First-principles data

Formula  Space group  Case  Method  Remark  Result  experimental value
1T-CrSe2  -  +0.75% biaxial strain parallel to (0001)  LDA  -  electronic DOS in a window of about ±0.2 eV centered on the Fermi energy 0.636 states/eV per atom; ⟨vF⟩ 3.306 10⁵ m/s; spin polarization near the Fermi level 75.82 %; largest atomic spin magnetic moment 2.301 μB; strain energy Es 0.843 meV/atom; direction-averaged in-plane stress σip (positive for tension) 1.026 GPa  -
chalcopyrite CuTlSe2  -  +1.5% biaxial strain parallel to (001)  PBEsol  -  strain energy Es 1.773 meV/atom; direction-averaged in-plane stress σip (positive for tension) 0.782 GPa  -
orthorhombic BaTiO3  -  -  r²SCAN  -  calculated Eg^dir 2.976 eV  BaTiO3 (tetragonal, P4mm): smallest direct gap 3.05 eV (single crystal, 298 K, from k^2 extrapolation, optical absorption edge)
Sn2CSi  R3m, #160  biaxially strained by +1% in the (0001) plane, cell otherwise fixed  PBE  -  ⟨dNN⟩ 2.182 angstrom; shortest bond length from Si to its first coordination sphere 1.899 angstrom; d_max from Si to its first coordination shell 1.899 angstrom  -
Li3VS4  P-43m, #215  -  LDA  -  formation energy -1.15 eV/atom  -
HfCoNiSi2  I-4m2, #119  -1.6% biaxial strain parallel to (001)  PET-MAD-S 1.6 (machine-learned potential)  -  volume per atom 12.9 Å^3/atom  -
Re2MoO9  P4/mmm, #123  +1.2% biaxial strain parallel to (001)  PET-MAD-S 1.6 (machine-learned potential)  -  strain energy Es 7.382 meV/atom; direction-averaged in-plane stress σip (positive for tension) 7.191 GPa  -
BiScO3  R3m  -  PBE  -  volume per atom 15.1 Å^3/atom  BiScO3 (C2): volume 13.73 Å³/atom (diffraction)
Mo2Se3S  -  sheet  PBE  without LO-TO splitting  highest Γ-point phonon frequency 400 cm⁻¹  -
SrCaSn2O6  Pmma  Pmma order with 33% unlike pairs  MACE-MPA-0 (machine-learned potential)  -  volume per atom 13.4 Å^3/atom  -
GaB3P4  Amm2, #38  Imm2 atomic arrangement  HSE06@PBE  -  calculated band gap 0.94 eV  -
ordered Sc0.5Al0.5N  P4/mmm, #123  -  rSCAN  -  incompressibility 234 GPa  -
CdSnGe2O7  C2, #5  -  PBEsol  -  mh* (harmonic average over directions) 2.452 mₑ  -
CdS  P63/mmc  +2% biaxial strain in the (11-20) plane  PBE  -  strain energy Es 4.965 meV/atom; direction-averaged in-plane stress σip (positive for tension) 1.888 GPa  -
scheelite-type AgTcO4  I41/a  +3% uniaxial strain along [001], other dimensions held  r2SCAN+SOC  -  electron band mass 1.20 mₑ  -
CoF3  R-3c, #167  -  r²SCAN  -  volume per atom 11.6 Å^3/atom  volume 12.09 Å³/atom (diffraction)
SrAu5  P6/mmm, #191  -  r²SCAN  doubtful  electronic DOS in a window of about ±0.2 eV centered on the Fermi energy 0.381 states/eV per atom  -
TiWO5  Pmn21  -0.5% biaxial strain in the (001) plane  PBEsol  -  d_max from O to its first coordination shell 1.997 angstrom; lattice strain Δd/d0 of the (001) planes 0.405 %  -
HgF2  P4_2/mnm, #136  -  GW (G0W0 from PBE)  -  calculated Eg^dir 3.530 eV  -
Nb3ZrO8  I-42m  +1.5% biaxial strain in the (110) plane, other dimensions held  PBEsol  doubtful  electronic DOS in a window of about ±0.4 eV centered on the Fermi energy 0.729 states/eV per atom  -
CoNiSi2  Pmn2_1, #31  +2% biaxial strain parallel to (001)  PBEsol  -  lattice constant a 3.185 angstrom; unit-cell edge length b 5.283 angstrom; unit-cell edge length c 5.630 angstrom; mass per unit volume 6.092 g/cc; ⟨dNN⟩ 2.270 angstrom; shortest bond length from Co to its first coordination sphere 2.283 angstrom  -
PbSi5C5Sn  P3m1, #156  -  rev-vdW-DF2  -  volume per atom 13.7 Å^3/atom  -
B8 AlAs  -  -  PBE  -  electronic DOS in a window of about ±0.2 eV centered on the Fermi energy 0.200 states/eV per atom; ⟨vF⟩ 6.849 10⁵ m/s  -
HfTi2C3  P-3m1, #164  -  MACE-MPA-0 (machine-learned potential)  -  volume per atom 11.0 Å^3/atom  -
FePt2Ni  P4/mmm, #123  under uniaxial strain of +2.4% in the [001] direction  PBE  -  electronic DOS in a window of about ±0.2 eV centered on the Fermi energy 1.088 states/eV per atom; ⟨vF⟩ 3.550 10⁵ m/s; spin polarization near the Fermi level -48.36 %; largest atomic spin magnetic moment 2.967 μB; strain energy Es 4.613 meV/atom; uniaxial tensile stress (negative in compression) 4.550 GPa  -
Pb2ZrTiO6  P4mm, #99  -  GW (G0W0 from PBE)  -  calculated Eg^dir 3.563 eV  -
ordered AlP0.875As0.125  Cm, #8  -  PBEsol  -  mass per unit volume 2.468 g/cc; ⟨dNN⟩ 2.319 angstrom; lattice constant a 13.35 angstrom; unit-cell edge length b 3.872 angstrom; unit-cell edge length c 13.41 angstrom; interaxial angle β in the conventional cell 99.64 °  -
RuNiAl2  P4/mmm, #123  -1.6% biaxial strain parallel to (001)  MACE-MPA-0 (machine-learned potential)  -  strain energy Es 7.763 meV/atom; direction-averaged in-plane stress σip (positive for tension) -6.040 GPa  -
NaLaZr2O6  Pmma  +3.6% biaxial strain in the (010) plane, other dimensions held  CHGNet 0.3.0 (machine-learned potential)  -  strain energy Es 32.97 meV/atom; direction-averaged in-plane stress σip (positive for tension) 9.795 GPa  -
TiSiC2  P6_3mc, #186  under uniaxial strain of -4.5% in the [1-100] direction  PBE  -  lattice constant a 3.139 angstrom; unit-cell edge length c 10.56 angstrom; mass per unit volume 3.583 g/cc; ⟨dNN⟩ 1.908 angstrom; shortest bond length from C to its first coordination sphere 1.888 angstrom; d_max from C to its first coordination shell 2.120 angstrom  -
BaSrF4  P4/mmm  +2% biaxial strain in the (100) plane, other dimensions held  PBE  -  strain energy Es 6.047 meV/atom; direction-averaged in-plane stress σip (positive for tension) 2.470 GPa  -
ordered Si0.5Ge0.5  R3m, #160  +0.8% biaxial strain parallel to (0001)  GFN1-xTB (tight binding)  without LO-TO splitting  highest Γ-point phonon frequency 398 cm⁻¹  Si0.5Ge0.5 (diamond-type random alloy, Fd-3m): highest zone-centre phonon 490 cm⁻¹ (film, 300 K, Raman scattering)